First-principles data

Formula & Symmetry & Method & Result & lab value \\
\hline
monoclinic BaPu(PO$_{4}$)$_{2}$ & C2/m, no. 12 & HSE06 & computed direct band gap 3.15 eV & - \\
Na3Bi2PuS6 & C2/m & HSE06 & computed direct band gap 2.82 eV & - \\
KFe3(HPO4)2(H2PO4)F2 & C2/c & HSE06 & computed direct band gap 3.84 eV & - \\
Mg6Se5S & C2/m & GW (G0W0 from r²SCAN) & computed direct band gap 3.79 eV; renormalisation factor Z at the valence-band maximum 0.79; quasiparticle residue at the bottom of the conduction band 0.82; computed E$_{g}$^SOC 3.54 eV; computed smallest same-k valence-to-conduction gap with SOC 3.78 eV & - \\
K2LiIrCl6 & P-3m1 & r²SCAN+rVV10 & computed direct band gap 2.27 eV; computed E$_{g}$^SOC 2.11 eV & - \\
hexagonal Rb$_{3}$Al$_{2}$H$_{9}$ & P6$_{3}$/mmc, no. 194 & HSE06 & computed direct band gap 4.42 eV; computed E$_{g}$^SOC 4.19 eV & - \\
Tl2CeGeS4 & No. 10 & HSE06 & computed direct band gap 0.97 eV; computed E$_{g}$^SOC 0.83 eV; computed smallest same-k valence-to-conduction gap with SOC 0.85 eV & - \\
monoclinic LiTeO$_{2}$Br & P2$_{1}$/m, no. 11 & r²SCAN+rVV10 & computed direct band gap 3.27 eV; computed E$_{g}$^SOC 2.85 eV & - \\
orthorhombic NbAsO$_{4}$ & Pna2$_{1}$, no. 33 & HSE06 & computed direct band gap 4.20 eV; computed E$_{g}$^SOC 4.14 eV & - \\
BaAl(BO3)F2 & P63/m & GW (G0W0 from r²SCAN) & computed direct band gap 10.16 eV; renormalisation factor Z at the valence-band maximum 0.81; quasiparticle residue at the bottom of the conduction band 0.87; computed E$_{g}$^SOC 9.94 eV; computed smallest same-k valence-to-conduction gap with SOC 10.14 eV & BaAl(BO3)F2 (P-62c): optical gap = 7.52 eV (UV absorption edge) \\
monoclinic Ag$_{2}$MgMnO$_{4}$ & P2/m, no. 10 & HSE06 & computed direct band gap 2.24 eV & - \\
SrTiSi2O7 & Cmcm & r2SCAN & computed direct band gap 4.32 eV & - \\
trigonal Sr$_{2}$H$_{3}$I & P-3m1, no. 164 & HSE06 & computed direct band gap 3.59 eV; computed E$_{g}$^SOC 3.00 eV; computed smallest same-k valence-to-conduction gap with SOC 3.59 eV & - \\
trigonal HgMnSe$_{2}$ & P3m1, no. 156 & HSE06 & computed direct band gap 0.38 eV & - \\
orthorhombic Ra$_{3}$ThTe$_{7}$ & Imm2, no. 44 & r²SCAN+rVV10 & computed direct band gap 0.55 eV; computed E$_{g}$^SOC 0.48 eV & - \\
cubic rubidium sulfide & - & HSE06 & computed direct band gap 3.39 eV; computed E$_{g}$^SOC 2.97 eV & - \\
monoclinic CuMg$_{2}$InSe$_{4}$ & Cm, no. 8 & HSE06 & computed direct band gap 1.03 eV; computed E$_{g}$^SOC 1.01 eV; computed smallest same-k valence-to-conduction gap with SOC 1.01 eV & - \\
orthorhombic RbTl$_{3}$Cl$_{4}$ & Cmmm, no. 65 & HSE06 & computed direct band gap 3.41 eV; computed E$_{g}$^SOC 3.11 eV; computed smallest same-k valence-to-conduction gap with SOC 3.11 eV & - \\
hexagonal LiBa$_{2}$AgP$_{2}$ & P-6m2, no. 187 & HSE06 & computed direct band gap 1.39 eV; computed E$_{g}$^SOC 1.12 eV & - \\
monoclinic Na$_{3}$Cr$_{3}$TaS$_{8}$ & C2/m, no. 12 & HSE06 & computed direct band gap 0.37 eV & - \\
Ca2LaFe2GaO8 & Pm & HSE06 & computed direct band gap 3.56 eV & - \\
tetragonal FrYSe$_{4}$ & P4/nbm, no. 125 & HSE06 & computed direct band gap 1.73 eV; computed E$_{g}$^SOC 1.25 eV; computed smallest same-k valence-to-conduction gap with SOC 1.72 eV & - \\
monoclinic vanadium pentoxide (V$_{2}$O$_{5}$) & P2$_{1}$/c, no. 14 & HSE06 & computed direct band gap 3.61 eV; computed E$_{g}$^SOC 3.59 eV & V2O5 (Pmmn): smallest direct gap = 2.3 eV (powder, diffuse reflectance), band gap = 2.23 eV \\
orthorhombic Gd$_{3}$NbO$_{4}$S$_{3}$ & Pna2$_{1}$, no. 33 & HSE06 & computed direct band gap 3.41 eV & - \\